Computed values

When a (100) slab of half-Heusler ScPtBi is calculated with DFT (r2SCAN), the work function is 3.9 eV. When ZrTiCo in Imma is calculated with DFT (r2SCAN), the ⟨ε2^inter⟩ (λ = 800–2500 nm) is 46.1, the volume-normalized absorption cross-section of a small spherical particle in water, averaged over λ = 700–1350 nm is 3.58 μm² per μm³ and the volume-normalized absorption cross-section of a small spherical particle in water, averaged over λ = 400–700 nm is 11.2 μm² per μm³. We ran DFT (r2SCAN) on a (131) slab of orthorhombic Nd2Rh4Sn3 in Cmce and found that its work function is 4.0 eV. When trigonal Ta2N in P-31m is calculated with DFT (r2SCAN), the ΔHf is -1.0 eV/atom. In experiments on it, the formation enthalpy is -270.7 kJ/mol (298.15 K, combustion bomb calorimetry). We ran r2SCAN, quasi-harmonic to first order on stannite Cu2HgSiTe4 in I-42m and found that its mean linear thermal expansion coefficient at room temperature from r2SCAN is 10.7 10⁻⁶/K, its linear thermal expansivity α averaged from 300 K to 1000 K using the r2SCAN meta-GGA is 11.2 10⁻⁶/K, its average Grüneisen parameter at room temperature (r2SCAN) is 1.21 and its r2SCAN thermal pressure coefficient at room temperature is 1.70 MPa/K. We ran Boltzmann equation in the hybrid HSE06 on monoclinic Ca2Mn3O8 in C2/m (temperature: 300) and found that its average phonon broadening relative to mode frequency at room temperature from the BTE with the HSE06 hybrid functional is 0.90 % and its fractional contribution of the wave-like channel to κph at room temperature (BTE, HSE06 force constants) is 2.00 %. When La4MgMo2O12 in C2/m is calculated with r2SCAN+U, the ρ is 5.76 g/cm3 and the energy relative to competing phases is 108 meV atom⁻¹. We ran Boltzmann equation in the hybrid HSE06 on BiCdO3 in R3 (temperature: 300) and found that its average κL at room temperature (HSE06, BTE) is 2.33 W m-1 K-1, its κL along the lowest-κ direction at room temperature (HSE06, BTE) is 1.84 W m-1 K-1, its κL,max/κL,min at room temperature (HSE06, BTE) is 1.40, its average phonon broadening relative to mode frequency at room temperature from the BTE with the HSE06 hybrid functional is 5.50 % and its fractional contribution of the wave-like channel to κph at room temperature (BTE, HSE06 force constants) is 20.00 %.